formula; space group; case; functional; remark; theoretical E_gap [eV]; experimental value
Al3CoCu2; P3m1; -; r2SCAN meta-GGA; -; 0.00; -
HfSi2Ta2Zr; I4mm; (100)-oriented surface, 5.7 Å film; HSE06 hybrid DFT; -; 0.00; -
Ag2RuSc3; -; (110)-oriented film, about 9 Å thick (on the ordered crystal's own axes), with Cd for the outermost Ag; HSE12; -; 0.00; -
AgAlCd2O4; I-42m; -; HSE12s; -; 1.68; -
InSr3Zn; Cmcm; (001)-oriented surface, 11.3 Å film; TM; -; 0.00; -
InGa3N3As; Cm; (010) surface, 7.0 Å film; r2SCAN meta-GGA; -; 0.95; -
CaAg3In; I4mm; (100) surface, 4.1 Å film; HISS+SOC; -; 0.00; -
AsIn5Sb4; R-3m; (11-20)-oriented surface, 6.3 Å film; HSE12s; -; 0.00; -
BaTiS3; P4mm; -; HSE06 hybrid DFT; -; 0.41; BaTiS3 (hexagonal room-temperature phase, P63cm): band gap 0.3 eV (300 K, scanning tunnelling spectroscopy)
scheelite-type yttrium arsenate; I41/a; -; HSE06 hybrid DFT; -; 6.10; -
PtSr2Zn; Amm2; (010)-oriented surface, 4.4 Å film; r²SCAN-L; -; 0.00; -
Os3RuSi2Ti2; Pn-3m; -; M06-SX; -; 1.01; -
Hg3STe2; I-4m2; (100)-oriented surface, 4.5 Å film; HSE06 hybrid DFT; -; 1.61; -
B4NiPd7; Cm; -; DFT (PBEsol); -; 0.00; -
Al2BGaN4; I-4; (100)-oriented surface, 6.3 Å film; HSE06 hybrid DFT; doubtful: a missing or small moment may come from starting with too little spin, or none; 0.24; -
PuIn; P4/mmm; (110) surface, 6.6 Å film; HSE06 hybrid DFT; -; 0.00; -
marcasite-type nickel diselenide; Pnnm; (001)-oriented surface, 9.1 Å film; HSE06 hybrid DFT; -; 0.00; -
Ni4P2Ta; P42/mnm; -; HSE06 hybrid DFT; -; 0.00; -
orthorhombic lanthanum disulfide; -; (100)-oriented surface, 8.0 Å film; HISS; doubtful: the cells may differ in a second way, such as a distortion that only some of them made, so their differences needn't come from the stated change; 3.02; -
Z-phase CrNNb; -; (110)-oriented surface, 10.6 Å film; optB88-vdW; -; 0.00; -
AuPd; -; (100)-oriented film, about 9 Å thick ({0001} on the underlying hexagonal axes), with Cu for the outermost Au; HSE06 hybrid DFT; -; 0.00; -
Fe2Ni2Pd; P4/mbm; -; TASK; -; 0.00; -
CoGeIrTi; I-4m2; (100)-oriented surface, 5.8 Å film; DFT (PBEsol); -; 0.00; -
AlGa2In2P3S3; Pmm2; -; DD-RSH-CAM; -; 2.39; -